Calculated properties

Formula; Space group; Case; Theory; Energy of formation [eV/atom]; observed
Sc3Mg2B4; P-3m1; -; r2SCAN meta-GGA; -0.60; -
GaTaO3; R3m; -; HSE06 hybrid DFT; -2.16; -
Sr2C3; C2/m; -; r2SCAN+rVV10; -0.20; -
Nb2Au2C; P-3m1; -; r2SCAN meta-GGA; -0.39; -
CsIr3O6; P63/mmc; no spin; r2SCAN meta-GGA; -0.73; -
germanium(IV) sulfide; I213; -; r2SCAN+rVV10; -0.36; GeS2 (P21/c): formation enthalpy -125 kJ/mol (at 298 K, by fluorine bomb calorimetry)
K3Cu3W2S7; P21; -; r2SCAN meta-GGA; -0.86; -
RbKAl2Ta2O6F6; Imm2; -; r2SCAN meta-GGA; -3.36; -